First-principles data

We ran PBE on YScV2O6 (No. 164) (ferromagnetic order) and found that its lattice parameter along the a axis is 3.363 angstrom, its c-axis lattice parameter is 12.25 angstrom, its mass density is 4.590 g/cm³ and its avg. NN distance rNN is 2.023 angstrom.
When Tl2ClI (No. 123) is calculated with r2SCAN, the lowest ω_opt(Γ) (< 0 if imaginary) is -32.31 cm⁻¹, the mean electronic dielectric constant ε∞ is 4.720 and the direction-averaged n(0) is 2.172.
We ran PET-OMat-S (machine-learned potential) on Sn2SeTe (R-3m) and found that its atomic volume is 30.2 Å3/atom.
We ran PBE0 on delafossite AgCrO2 (R-3m) and found that its magnetic moment is 0.75 μ_B/atom.
When PbSnO3 (No. 221) (same cell size and shape as PbTiO3) is calculated with r²SCAN+rVV10, the conduction-band effective mass is 0.29 m₀.
We ran PBE on CdZnTe2 (No. 156) (uniaxial strain ε = -2% along [11-20]) (remark: without LO-TO splitting) and found that its top zone-centre optical mode is 166 cm⁻¹.
When 3R-WSe2 (No. 160) is calculated with rev-vdW-DF2, the atomic volume is 20.7 Å3/atom. In experiments on WSe2 (P63/mmc), the volume is 20.15 Å³/atom (diffraction).
When Ru3Sb4 (No. 12) (uniaxial strain ε = +1.5% along [010]) is calculated with PBEsol, the density of states within about 0.2 eV of the Fermi energy is 0.583 states/eV per atom, the total energy per atom referenced to zero strain is 1.541 meV per atom and the uniaxial stress σ (positive in tension) is 1.718 GPa.
We ran PBE on TiN (+3.6% [110]/[001] shear strain) and found that its avg. NN distance rNN is 2.125 angstrom, its smallest first-neighbour distance of nitrogen is 2.125 angstrom and its maximum first-shell bond length around nitrogen is 2.125 angstrom.
When Sn5Si7 (No. 8) is calculated with r2SCAN, the smallest first-neighbour distance of silicon is 2.361 angstrom and the maximum first-shell bond length around silicon is 2.631 angstrom.
We ran Stillinger-Weber (force field) on Cd2SeTe (No. 156) ((11-20) in-plane biaxial strain of -1%) and found that its lowest ω_opt(Γ) (< 0 if imaginary) is 62.62 cm⁻¹.
We ran PBEsol on Ca2Hg3Ge (No. 166) (uniaxial strain ε = +1% along [11-20]) and found that its density of states within about 0.2 eV of the Fermi energy is 0.456 states/eV per atom, its total energy per atom referenced to zero strain is 0.850 meV per atom and its uniaxial stress σ (positive in tension) is 0.985 GPa.